At the r²SCAN+rVV10 level, NaOs₂O₂Cl₆ (Immm, #71) shows a nearest neighbours (Os–O) of 1.82 Å, a nearest neighbours (Os–Cl) of 2.34 Å and a nearest neighbours (Na–Cl) of 2.97 Å.

According to r2SCAN, Ti10Sn7 (P-31m) has an elastic constant (C11) of 199 GPa, an elastic constant (C12) of 76.4 GPa, an elastic constant (C13) of 51.9 GPa, an elastic constant (C33) of 218 GPa, an elastic constant (C44) of 53.3 GPa and an elastic constant (C15) of 18.9 GPa.

According to r2SCAN, potassium ozonide (I4/mcm, #140) has a mean electron effective mass of 36.00 m_e.

According to r2SCAN, Y5In4 (P63/mcm) has a magnetisation of 0.036 T and a spin polarisation at Fermi level of 20 %.

At the r2SCAN level, Sr₂NiCu₃Si₂ (P3m1, #156) shows a field gradient Vzz (Ni) of 4.75 ×10²¹ V/m², a field gradient's asymmetry (Ni) of 0.00, a quadrupole coupling size (Ni) of 18.6 MHz and a highest NQR line (Ni) of 9.30 MHz.

According to r2SCAN, Ta₃Al₂C (P4₁32, #213) has a bulk modulus of 219 GPa.

Measurements on Zn4B6O12Se (I-43m) find a band gap of 4.42 eV (optical). At the GW (G0W0@r²SCAN) level, Zn₄B₆O₁₂Se (I4̄3m, #217) shows a calculated band gap of 7.2 eV.

According to r2SCAN, Co₂Si₃ (P4̄c2, #116) has a density of 5.63 g/cm³.

According to r2SCAN, LaWC₂ (Pnma, #62) has an absorption of a small sphere in water (400 to 700 nm) of 14 μm²/μm³ and an absorption of a small sphere in water (700 to 1350 nm) of 5.8 μm²/μm³.

At the r2SCAN level, Ni7Cu3 (C2/m) shows a mean Bader charge (Ni) of -0.02 e and a mean Bader charge (Cu) of 0.04 e.

According to r2SCAN, MgAl3 (P63/mmc) has a formation energy of 0.0 eV/atom.

At the r2SCAN level, Ta4MoFe3 (Pmmm) shows a formation energy of -0.1 eV/atom.

According to r²SCAN+U, Na₄NiF₆ (R3̄c, #167) has a site moments (Ni) of 1.73 μB and a site moments (F) of 0.04 μB.

At the r²SCAN+rVV10 level, SrLaAuSe2S (Cmcm) shows an electrons per atom (filled shells, La 5d) of 1.9, an electrons per atom (filled shells, La 4f) of 0.2, a band centre from the valence band top (filled shells, La 4f) of -1.37 eV, an electrons per atom (filled shells, Au 5d) of 9.6, a band centre from the valence band top (filled shells, Au 5d) of -3.72 eV and an electrons per atom (filled shells, Se 4p) of 4.9.

According to r2SCAN, calcium indate (Fd3̄m, #227) has a shear modulus of 41.1 GPa, a Young's modulus of 112 GPa, a Poisson ratio of 0.36, a density of 5.55 g/cm³, a hydrostatic bulk modulus of 137 GPa and a universal anisotropy index of 1.3.

According to r2SCAN, Na₃Zn₂PdO₆ (C2/m, #12) has a calculated whole band gap of the insulating spin of 2.30 eV.

According to r2SCAN, PbGd₂O₂ (I4/mmm, #139) has a nearest neighbours (Gd–O) of 2.25 Å and a nearest neighbours (Pb–Gd) of 3.65 Å.

At the r²SCAN + SOC level, Rb2KH3 (Immm) shows a r2SCAN gap with the coupling of 3.45 eV.

At the r2SCAN level, Sc₂Rh₄ZnIn (P4/mmm, #123) shows a field gradient Vzz (Rh) of -1.03 ×10²¹ V/m², a field gradient's asymmetry (Rh) of 0.93, a field gradient Vzz (In) of 0.24 ×10²¹ V/m², a field gradient's asymmetry (In) of 0.00, a quadrupole coupling size (In) of 4.53 MHz and a highest NQR line (In) of 0.754 MHz.

According to r²SCAN+rVV10, lead(II) hexanoate (P1̄, #2) has an elastic constant (C45) of -0.3 GPa, an elastic constant (C46) of -1.5 GPa and an elastic constant (C56) of -0.6 GPa.

At the r²SCAN+rVV10 level, Cs₂Se₅ (P2₁2₁2₁, #19) shows a calculated band gap of 1.1 eV.

At the r²SCAN+rVV10 level, Ba2Ag (Pnma) shows an electrons per atom (filled shells, Ba 5p) of 6.0, a band centre from the Fermi level (filled shells, Ba 5p) of -14.57 eV, an electrons per atom (filled shells, Ag 4d) of 9.9 and a band centre from the Fermi level (filled shells, Ag 4d) of -5.06 eV.

At the r²SCAN+rVV10 level, Rb3OI (P63/mmc) shows a formation energy of -1.4 eV/atom.

At the r2SCAN level, Nb₆AlTe (Pm3̄, #200) shows a unscreened plasma energy of free electrons of 2.94 eV, a lowest plasmon of 20.14 eV, a sunlight absorbed by an opaque piece of 38 %, a daylight through a 10 nm film of 17 % and a mean interband ε2 from 800 to 2500 nm of 55.

At the r²SCAN+rVV10 level, chalcopyrite ZnSnAs2 (I-42d) shows an elastic constant (C11) of 95.4 GPa, an elastic constant (C12) of 49.5 GPa, an elastic constant (C13) of 49.0 GPa, an elastic constant (C33) of 97.6 GPa, an elastic constant (C44) of 47.1 GPa and an elastic constant (C66) of 47.2 GPa.

At the r²SCAN + SOC level, Cd₄BeSe₅ (I4̄, #82) shows a valence split off energy of 0.37 eV, a valence spin splitting of 0.00 meV and a conduction spin splitting of 0.00 meV.

According to r2SCAN, Ti₈Nb₂CrSb₅ (I422, #97) has a net magnetic moment of 0.0 μB/atom.

At the r²SCAN+U level, Ag₅Mn₂F₁₂ (C2/m, #12) shows a field gradient Vzz (Mn) of 4.91 ×10²¹ V/m², a field gradient's asymmetry (Mn) of 0.03, a quadrupole coupling size (Mn) of 39.1 MHz and a highest NQR line (Mn) of 11.7 MHz.

According to r2SCAN, HfZr₂C₂ (C2/c, #15) has a volume of 15 Å³/atom.

At the r2SCAN level, NbIrGa (P6̄2m, #189) shows a resistivity times mean free path along worst axis of 31.9 ×10⁻¹⁶ Ω m².

According to r2SCAN, GaSn₂ (C2/m, #12) has an electrons per atom (filled shells, Ga 4s) of 1.4, a band centre from the Fermi level (filled shells, Ga 4s) of -5.48 eV, an electrons per atom (filled shells, Ga 4p) of 1.8, a band centre from the Fermi level (filled shells, Ga 4p) of -4.17 eV, an electrons per atom (filled shells, Sn 5s) of 1.6 and a band centre from the Fermi level (filled shells, Sn 5s) of -6.56 eV.

At the r2SCAN level, Sc2Pt3In (P-3m1) shows a states at the Fermi level per eV per atom of its element (Sc 3d) of 0.45, a states at the Fermi level per eV per atom of its element (Pt 5d) of 0.28, a states at the Fermi level per eV per atom of its element (In 5s) of 0.074 and a states at the Fermi level per eV per atom of its element (In 5p) of 0.40.